Within mBEEF, AlSbSiS in P3m1 is found to have a mean electron effective mass of 0.51 m_e. Co3CuPtNi3 in Fmmm was studied in MACE-MPA-0 (machine-learned potential) (remark: without LO-TO splitting), where its highest zone-center phonon frequency equals 253 cm-1. In3Pt in I4/mmm was studied in PET-OMat-S (machine-learned potential) (remark: without LO-TO splitting), where its highest zone-center phonon frequency equals 141 cm-1. AuRuSr2Zn6 in C2/m was studied in r2SCAN+SOC, where its density of states within about 0.2 eV of the Fermi level equals 0.337 states/eV per atom. Within r²SCAN, MnCr3Pt12 in Im-3m is found to have an elastic constant C44 of 104.2 GPa, a largest spin moment on one atom of 4.158 μB, a Poisson's ratio (Hill average) of 0.329, a longitudinal speed of sound in a polycrystal of 4.475 km/s, a transverse speed of sound in a polycrystal of 2.257 km/s and an elastic Debye temperature of 306.8 K. Within N12, Ag4IrNi3 in R3m is found to have a density of states within about 0.2 eV of the Fermi level of 1.035 states/eV per atom, a spin polarisation near the Fermi level of -35.76 % and a largest spin moment on one atom of 0.482 μB. Within HSE, BO2SeY in Cmc2_1 is found to have a lattice constant a of 5.623 Å, a lattice constant b of 16.57 Å, a lattice constant c of 4.172 Å, a density of 3.602 g/cm³, a mean distance to the nearest neighbour of 1.824 Å and a shortest distance from O to its first shell of neighbours of 1.320 Å. Experimentally, it has a = 5.662, b = 16.586 Å (on the paper's own axes). XeF2 in I4/mmm (-0.75% uniaxial strain along [001]) was studied in mBEEF, where its hole mass (harmonic mean over directions) equals 2.015 m_e. Within r2SCAN+rVV10, S5SeTiZr2 in Cm is found to have a calculated smallest direct gap of 0.790 eV. Within GGA-PBEsol, LuAgO2 in P63/mmc is found to have a formation energy of -2.30 eV/atom. Within r²SCAN, Al2CCr5N2 in R-3m (FM ordering) is found to have a density of states within about 0.4 eV of the Fermi level of 0.452 states/eV per atom, a spin polarisation near the Fermi level of 4.15 % and a largest spin moment on one atom of 2.521 μB. CdI3Li in C2/m was studied in rev-vdW-DF2, where its formation energy equals -1.07 eV/atom. K2Al2S3Te in C2 (on the lattice of Ag2Al2S3Te) was studied in MGGAC, where its mean electron effective mass equals 0.53 m_e. ordered ScVSi0.5Ge0.5 in I4mm was studied in PET-OMat-S (machine-learned potential), where its volume equals 16.9 Å³/atom. InMoO4 in P-3m1 was studied in vdW-DF, where its hole mass (harmonic mean over directions) equals 2.540 m_e. Within PET-MAD-S 1.6 (machine-learned potential), Pd3SSe4Zr in P3m1 (remark: doubtful: it includes the strain energy of another functional's geometry) is found to have a formation energy of -0.58 eV/atom. Within PET-OMAD-S (machine-learned potential), ordered CuScSeTe0.5S0.5 in P1 is found to have a formation energy of -1.02 eV/atom. Mg2Cd6S5Se3 in P3m1 was studied in r²SCAN, where its density equals 4.474 g/cm³, its mean distance to the nearest neighbour equals 2.535 Å, its lattice constant a equals 4.193 Å, its lattice constant c equals 27.30 Å and its mean distance from the Cd site to its 4 nearest neighbours equals 2.585 Å. Within HSE, Mg2O5Sc2 in P6_3/mmc (uniaxially strained by -3% along [1-100]) is found to have a volume of 12.1 Å³/atom. Within optB88-vdW, HfPt2Se3Te3 in P3m1 is found to have a formation energy of -0.51 eV/atom. Within rev-vdW-DF2, Se in C2/c is found to have a mean distance from the Se site to its 2 nearest neighbours of 2.397 Å. Within GGA-PBEsol, Al2PtTi in P4/mmm is found to have a bulk modulus of 150 GPa. Within r2SCAN+D3(BJ), C14H10 in P2_1 (under an applied pressure of 2 GPa) is found to have a calculated smallest direct gap of 2.779 eV. Within MACE-MPA-0 (machine-learned potential), Ta3Co4Ge2Si2 in Immm is found to have a formation energy of -0.46 eV/atom. BaNaSbZn in F-43m was studied in PET-OMat-S+D3(BJ) (machine-learned potential), where its bulk modulus equals 27 GPa. Within SevenNet-0 (machine-learned potential), Al3CoRh2 in Cmmm is found to have a lowest optical phonon at the zone centre (negative if imaginary) of 98.36 cm⁻¹. Within rVV10, C5H9I4Hg2NO2 in P1 is found to have a formation energy of -0.45 eV/atom. Within HISS+SOC, BW2 in I4/mcm (under an applied pressure of 6 GPa) is found to have a density of states within about 0.2 eV of the Fermi level of 0.375 states/eV per atom. NiPtSi2Ti2 in R3m was studied in GGA-PBEsol, where its calculated band gap equals 0.90 eV. Within PET-MAD-S 1.6+D3(BJ) (machine-learned potential), corundum-type In2O3 in R-3c is found to have a volume of 12.6 Å³/atom. In the lab, it shows a volume of 12.61 Å³/atom (diffraction). ScRh2NiB in P4/mmm was studied in PET-OMat-S (machine-learned potential), where its elastic constant C44 equals 59.53 GPa, its Poisson's ratio (Hill average) equals 0.302, its longitudinal speed of sound in a polycrystal equals 6.136 km/s, its transverse speed of sound in a polycrystal equals 3.267 km/s and its elastic Debye temperature equals 459.2 K. Within GGA-PBEsol, Bi2CaO6 in P-31m ((10-10) in-plane biaxial strain of +1%, no out-of-plane cell relaxation) (remark: doubtful) is found to have a hole mass (harmonic mean over directions) of 3.596 m_e.